formula & symmetry & system & functional & result & experiment \\
\hline
MgRhAs & F$\bar{4}$3m, no. 216 & - & DFT-r2SCAN & density 6.41 g/cm³; energy above competing phases 231 meV/atom; cohesive energy 3.82 eV/atom; states at Fermi level 0.62 per eV per atom & - \\
KBiO2 & C2/c & - & DFT-r2SCAN & volume 19.1 Å³ per atom & volume = 18.92 Å³/atom (diffraction) \\
CaCu$_{4}$As$_{2}$ & R$\bar{3}$m, no. 166 & - & DFT-r2SCAN & energy of formation -0.41 eV per atom & - \\
Cu3Au-type Pt$_{3}$Ge & - & wavelength: 800, thickness: 10 & DFT-PBEsol & yellowness b* 1; chroma C* 8; share of sunlight that a flat surface absorbs 44 %; transmittance of daylight through a film 10 nm thick 6 %; width of the hyperbolic range of photon energy 0.00 eV; contrast of the reflectance between polarisations at 800 nm 0 points & - \\
KMn$_{2}$AuAs$_{2}$ & I4mm, no. 107 & - & r2SCAN+rVV10 & energy of formation -0.49 eV per atom & - \\
Bi$_{4}$Re$_{2}$O$_{13}$ & P2$_{1}$, no. 4 & - & r2SCAN+rVV10 & density 7.81 g/cm³; energy above competing phases 9 meV/atom; cohesive energy 4.90 eV/atom & - \\
Cs3InF6 & Fm-3m & - & DFT-r2SCAN & volume 23.0 Å³ per atom & - \\
CoSn-type RhPb & - & - & DFT-r2SCAN & energy of formation -0.13 eV per atom & formation enthalpy = -33 kJ/mol (high-temperature direct synthesis calorimetry) \\
cadmium tin phosphide & Pna2$_{1}$, no. 33 & - & DFT-r2SCAN & hole mass in the heaviest direction 1.10 mₑ; holes' distance to the next band at their edge 0.07 eV; electrons' least distance to the next band, among the states near their edge 0.41 eV; holes' least distance to the next band, among the states near their edge 0.01 eV; mean mass of the heavier carrier 0.56 mₑ & - \\
zinc cyanamide & R3m, no. 160 & - & HSE06, of the electrons alone, at long wavelengths & birefringence 0.429; refractive index 1.817 & - \\
MgHg$_{2}$MnTe$_{4}$ & I$\bar{4}$2m, no. 121 & - & r2SCAN+rVV10 & largest atomic moment 4.36 μB; magnetisation 0.00 T; lead of parallel spins over the best other order -12 meV per magnetic atom & - \\
PtTe & R-3m & - & DFT-PBEsol & resistivity at 300 K of a square wire 8 nm wide 31.2 μΩ cm & - \\
SnGeO3 & P-31m & - & DFT-r2SCAN & density 3.80 g/cm³; energy above competing phases 9 meV/atom; cohesive energy 4.79 eV/atom & - \\
CdBe$_{2}$Br$_{6}$ & Pmm2, no. 25 & - & DFT-HSE06 & calculated least direct gap 3.88 eV & - \\
Li$_{2}$MgSnTe$_{4}$ & I$\bar{4}$, no. 82 & - & DFT-r2SCAN & energy of formation -0.80 eV per atom & - \\
Na$_{2}$Nb$_{4}$O$_{11}$ & Cmm2, no. 35 & - & DFT (LDA) & net moment 0.00 μB per atom & - \\